cubic Dy₂SiTe (Fd3̄m); r2SCAN meta-GGA (remark: 4f moments left out); net magnetic moment 0.00 μB per atom
tetragonal MgLi₂GeSe₄ (I4̄); HSEsol; calculated least direct gap 3.18 eV; density 3.72 g/cm³; energy above competing phases 5 meV/atom [experiment: MgLi2GeSe4 (orthorhombic): density = 3.686 g/cm³ (single crystal, 153 K, calculated from X-ray cell)]
Cr2SbAsO6 (P-3); r2SCAN meta-GGA; volume 14.5 Å³ per atom
tetragonal Be₂Co₂Gd (I4/mmm); r2SCAN meta-GGA; density 7.26 g/cm³; cohesive energy 4.21 eV/atom; states at Fermi level 0.25 per eV per atom
monoclinic Ba₃Si₂O₇ (C2/m); HSE06 hybrid DFT; formation energy -3.03 eV per atom
tetragonal CdGeO₃ (cadmium metagermanate) (P4₁); r2SCAN meta-GGA; volume 19.5 Å³ per atom [experiment: CdGeO3 (C2/c): volume = 12.98 Å³/atom (diffraction)]
monoclinic Ti₅K₂O₈N₂ (C2/m); r2SCAN meta-GGA; volume 12.4 Å³ per atom
rhombohedral LiPF₆ (lithium hexafluorophosphate) (R3̄); an optimally tuned hybrid (PBE-based); calculated excess of the least direct gap over the band gap, by the optimally tuned hybrid 0.00 eV; tuned share of exact exchange at short range 49.0 %; spread of the Wannier function that it's tuned on 2.25 Å²
orthorhombic Cr₂BaH₆ (Cmmm); r2SCAN meta-GGA; calculated least direct gap 0.20 eV
hexagonal Ir₂Mg (P6₃/mmc); DFT (PBE); formation energy -0.28 eV per atom
hexagonal Al₃CoGd₃Ge₂ (P6̄2m); r2SCAN meta-GGA; density 7.12 g/cm³; energy above competing phases -3 meV/atom; cohesive energy 4.65 eV/atom; states at Fermi level 0.23 per eV per atom
Pr3TiBi5 (P63/mcm); r2SCAN+rVV10 (remark: 4f moments left out); net magnetic moment 0.00 μB per atom
tetragonal InEu₂C (P4/mmm); r2SCAN meta-GGA; formation energy -0.38 eV per atom
monoclinic CsSi₂BO₆ (Pm); r2SCAN meta-GGA; formation energy -2.75 eV per atom
orthorhombic NbCsB₂O₆ (Pmn2₁); r2SCAN meta-GGA; net magnetic moment 0.00 μB per atom
Li3CrF6 (P-4n2); r2SCAN+U (remark: the magnetic order is undecided); largest atomic moment 2.42 μB; magnetisation 0.36 T; lead of parallel spins over the best other order 0.0 meV per magnetic atom